First-principles data

## F7KTi2 [I4/mmm]
r²SCAN results
volume: 12.7 Å3/atom

## CoCrO5V [C2/c]
PBE+U results
net spin moment: 0.00 Bohr magnetons per atom

## Ca4MnO5 [R-3m]
r2SCAN+U results
E_f: -3.01 eV per atom

## CsAuCl2 [R-3m]
GGA-PBE results
crystal density: 4.57 g/cm3
E_compound − E_competing phases: 25 meV atom⁻¹
E_coh: 2.82 eV per atom

## Sc4Sb2O [I4/mmm]
GGA-PBE results
E_f: -1.43 eV per atom

## LiPd3 [Pm-3m]
r²SCAN results
net spin moment: 0.00 Bohr magnetons per atom

## Li2O2Zn [I4/mmm], no spin
r²SCAN results
calculated band-gap energy: 2.30 eV

## AlSiCN [P3m1]
HSE results
calculated lowest direct bandgap: 1.49 eV
crystal density: 3.19 g/cm3

## BiKO2 [R-3m]
r²SCAN results
volume: 17.4 Å3/atom
experiment: BiKO2 (C2/c): volume 18.92 Å³/atom (diffraction)

## PdPtS2 [Pmmm]
rev-vdW-DF2 results
crystal density: 8.05 g/cm3
E_compound − E_competing phases: 12 meV atom⁻¹

## NaFe2O2N [Cc]
r²SCAN results
crystal density: 3.93 g/cm3
E_compound − E_competing phases: 54 meV atom⁻¹
E_coh: 4.67 eV per atom

## nickel rhodite [Imma]
r2SCANh results
band gap calculated with the r2SCANh hybrid functional: 2.03 eV
r²SCANh direct–fundamental gap difference: 0.00 eV

## BaEuAl4O8 [P-31m]
r2SCAN+U, with Eu²⁺ and U = 5 eV results
bottom of the unoccupied 4f states (r2SCAN+U): 13.3 eV
position of the highest occupied 4f level (r2SCAN+U): 2.6 eV

## Cl6Na3W [P-31c]
r²SCAN results
volume: 24.9 Å3/atom

## S6Cl2 [C2]
r2SCAN+D4 results
crystal density: 1.92 g/cm3
E_compound − E_competing phases: 53 meV atom⁻¹

## NpRu2Si2 [I4/mmm]
r²SCAN results
E_f: -0.86 eV per atom

## MnN2Sn [Pna2_1]
r2SCAN+rVV10 results
net spin moment: 0.00 Bohr magnetons per atom

## CoRh2Se4 [Fd-3m], double counting: following, kelvin: 600
PBEsol+DMFT at 600 K results
proportion of states on the magnetic ions at that gap's poorer edge: 10 %

## Ca4PtAuN2 [Amm2]
r²SCAN results
net spin moment: 0.00 Bohr magnetons per atom

## rhombohedral LaGaO3 [R-3c]
HSE results
calculated lowest direct bandgap: 5.62 eV
crystal density: 7.25 g/cm3
E_compound − E_competing phases: 12 meV atom⁻¹
experiment: LaGaO3 (Pnma): band gap 4.4 eV; LaGaO3 (perovskite, Pnma): density 7.208 g/cm³ (from unit-cell volume)

## Ge2Nb2Ti [P4/mbm], no spin
r²SCAN results
incompressibility: 176 GPa

## Cr3LiMnS6 [C2]
r²SCAN results
crystal density: 3.61 g/cm3
E_compound − E_competing phases: 34 meV atom⁻¹
E_coh: 4.14 eV per atom

## La2Pt2In [P4/mbm]
GGA-PBE results
E_f: -1.05 eV per atom

## CrFeO3 [R-3]
r²SCAN results
largest local moment: 3.77 Bohr magnetons
saturation magnetic polarisation J_s: 0.47 T
lowest energy among non-FM spin configurations, referenced to FM: -209 meV per magnetic atom

## O5OsSr2 [C2/c]
r²SCAN results
volume: 13.8 Å3/atom

## silver telluride [P2_12_12_1]
GGA-PBE results
volume: 23.7 Å3/atom
experiment: Ag2Te (P21/c): volume 22.56 Å³/atom (297 K, diffraction)

## LiBaP [P-6m2]
r2SCAN+rVV10 results
volume: 25.1 Å3/atom

## IrPb3Rb [P6_3/mmc]
r2SCAN+rVV10 results
volume: 29.6 Å3/atom

## F6HgLiMg2 [R-3]
r²SCAN results
E_f: -3.15 eV per atom

## CaMn2O6Sr [Pmc2_1]
r2SCAN+U results
volume: 10.7 Å3/atom

## B19CoFe8Mn11 [P1]
r²SCAN results
volume: 8.3 Å3/atom

## AlBi2GaO6 [Cm]
r2SCAN+rVV10 results
volume: 12.2 Å3/atom